We ran PBEsol on Ir4CoAl5 [P4/mmm, No. 123] and found that its lowest optical phonon at the zone centre (negative if imaginary) is 66.16 cm⁻¹.

When Mn(Cu) in CuAsSe2 [Pnma, No. 62] (x_Mn = 12.5%) is calculated with r²SCAN+D3(BJ), the lattice constant a is 6.154 Å, the lattice constant b is 3.912 Å, the lattice constant c is 14.73 Å, the mean distance from the doped site to its 4 nearest neighbours is 2.493 Å and the change in volume per atom is 2.410 %.

When Ni2CuIn2 [P-3m1, No. 164] is calculated with r2SCAN, the density of states within about 0.2 eV of the Fermi level is 0.564 states/eV per atom.

We ran PET-OMat-S (machine-learned potential) on a (010)-oriented surface of Ta2Co3Cu3 [Cm, No. 8] (3.6 Å slab) and found that its surface energy is 2.08 J/m2.

We ran PBEsol on the (100) surface of Pd2Ge3 [Pnma] (8.4 Å film) and found that its surface energy is 1.56 J/m2.

When neutral V(F) (site 4 of 6) in AuSb2F12 [P-1, No. 2] (30 atoms/cell) is calculated with r²SCAN+D3(BJ) (remark: doubtful: the average over energy may be far from the value at the Fermi level itself, and can even change the other way), the density of states within about 0.4 eV of the Fermi level is 0.200 states/eV per atom.

When S(O) (site 4 of 4) in SnAl4O7 [Pmn21, No. 31] (1-in-28 replacement) is calculated with HSE06, the computed widest gap near the Fermi level is 4.691 eV and the computed gap between filled and empty levels is 4.691 eV.

When a (010)-oriented surface of Ca2NiCuSn4 [Amm2, No. 38] (10.9 Å slab) is calculated with LDA (remark: doubtful: it includes the strain energy of another functional's geometry), the surface energy is 0.85 J/m2.

We ran SOGGA11 on neutral V(F) in LiSrZnF6 [P312, No. 149] (27-atom simulation cell, with respect to the elemental phases) (remark: doubtful: it includes the strain energy of another functional's geometry) and found that its formation energy is -0.02 eV.

We ran PBEsol on a (001)-oriented surface of CaAuAl2 [Cmcm, No. 63] (7.0 Å slab) (remark: doubtful) and found that its density of states within about 0.2 eV of the Fermi level is 0.661 states/eV per atom.

When Ga4AlN2As3 [Cm, No. 8] is calculated with PBEsol, the volume is 17.9 Å³/atom.

When a neutral O vacancy (site 3 of 5) in Lu2Si2O7 [P21/m] (44-atom cell, from the pure elements) is calculated with PBEsol, the formation energy is 5.52 eV.

Experiment gives UO3 (P-3m1) a band gap of 2.26 eV (film, UV-vis spectroscopy). When alpha-UO3 [P-3m1] is calculated with HSE06, the computed band gap is 3.09 eV.

When neutral Ca(Ba) in Ba2Sr2Ca3 [R-3m, No. 166] (28-atom simulation cell, with respect to the elemental phases) is calculated with HSE06 (remark: doubtful: it includes the strain energy of another functional's geometry), the formation energy is 0.03 eV.

When a (100)-oriented surface of GdPt2Si2 [P4/nmm, No. 129] (6.3 Å slab) is calculated with PBEsol, the magnetic moment is 1.44 μB/atom.

When a (11-20)-oriented surface of RbLiHgF6 [P312, No. 149] (5.4 Å slab) is calculated with HSE12s+SOC, the computed band gap is 1.57 eV.

When Se(O) (next to 1 Ge and 1 Si) in GeSiN2O [Pc, No. 7] (1-in-8 replacement) is calculated with vdW-DF-cx (remark: doubtful: it includes the strain energy of another functional's geometry), the substitution energy is 4.66 eV.

We ran HSE06+D3 on a free-standing 2D crystal of VPt3S4Se4 [Pm, No. 6] (layer count 2) and found that its magnetic moment is 0.08 μB/atom.

We ran BLYP on Cd substituting for Mg in MgZnAl [P-62m] (16.7% Cd) and found that its density of states within about 0.4 eV of the Fermi level is 0.349 states/eV per atom.

We ran HSE06 on a (11-20)-oriented surface of LiAuC2 [P-6m2, No. 187] (5.6 Å slab) and found that its ionization potential is 6.49 eV.

When a (100)-oriented surface of In4GaN5 [Imm2, No. 44] (5.2 Å slab) is calculated with HSE06, the electron affinity is 4.27 eV.

When a film with its surfaces parallel to the (11-20) planes of Ba6Pd2Zn (~8 Å thick, indexed on the ordered crystal's axes, outermost Ba replaced by Ca) is calculated with HSE12+SOC (remark: doubtful: so small a gap may close between the k-points), the computed band gap is 0.04 eV.

In experiments on ZnV2O6 (C2), the volume is 11.07 Å³/atom (diffraction). We ran PET-OMat-S (machine-learned potential) on ZnV2O6 [C2] and found that its volume is 14.6 Å³/atom.

When Zn6Sb3AsO12 [Pc, No. 7] is calculated with PBEsol, the computed band gap is 3.23 eV.